DFT results

compound, space group, theory, remark, result, measured
zincochromite (zinc chromite), -, "r2SCAN+D4, with HSE06's ε∞", -, static dielectric constant 9.2, -
beta-HfB2O5, -, B3LYP, -, formation energy -3.03 eV per atom, -
Bi1 O9 Sm1 W2, Pnma, MS2, -, formation energy -2.31 eV per atom, -
tetragonal lithium lutetium fluoride, -, optB86b-vdW, -, elastic constant C33 172 GPa; elastic constant C44 40.1 GPa; elastic constant C66 21.5 GPa, -
EuTiO3, Pm-3m, LAK, -, isotropic shear modulus 112 GPa; isotropic Young's modulus 281 GPa; isotropic Poisson's ratio 0.257; elastic constant C11 350 GPa; elastic constant C12 114 GPa; elastic constant C13 114 GPa, "Young's modulus = 280 GPa (from the resonant ultrasound elastic moduli of Li et al.), C11 = 307.2 GPa (cubic perovskite, single crystal, 288 K, resonant ultrasound spectroscopy), C12 = 107.1 GPa (at 288 K, by resonant ultrasound spectroscopy, on a single crystal)"
sodium lutetium sulfide, R-3m, AM05, -, lattice constant a 3.865 Å; lattice constant c 19.921 Å, a = 3.891 Å (X-ray diffraction)
NiAs-type PtPb, -, rVV10, -, volume 24.0 Å³ per atom, volume = 21.49 Å³/atom (diffraction)
I3 K1 O13 V2, Ima2, HSE06+D3, -, computed least direct gap 2.74 eV, -
rutile MgF2, P42/mnm, DFT (LDA), -, formation energy -3.78 eV per atom, "formation enthalpy = -1102 kJ/mol (sellaite, 298.15 K)"
ytterbium phosphide, Fm-3m, BLYP, -, bulk modulus 60 GPa, "bulk modulus = 104 GPa (295 K, synchrotron powder X-ray diffraction under pressure)"
chalcopyrite TlCuSe2, -, revTPSS, -, volume 25.8 Å³ per atom, volume = 24.81 Å³/atom (diffraction)
LiSn2As2, R-3m, BEEF-vdW, -, volume 25.0 Å³ per atom, -
SrFe12O19, P63/mmc, PBE+U, -, magnetic moment 0.62 μB per atom, saturation moment per atom = 0.631 μB (hexaferrite)
orthorhombic antimony selenide, Pnma, BLYP, it relaxed far from the starting structure; without LO-TO splitting, highest zone-center phonon 220 cm⁻¹, "highest zone-centre phonon = 213 cm⁻¹ (at 300 K, by Raman spectroscopy, on a single crystal)"
chromium(III) oxychloride, Pmmn, vdW-DF-cx, in its own antiferromagnetic order, magnetic moment 0.00 μB per atom, -
rock salt chromium nitride, Fm-3m, revTPSS, "the same as without the splitting, since it is a metal in revTPSS", highest phonon at Γ with LO-TO splitting 556 cm⁻¹, -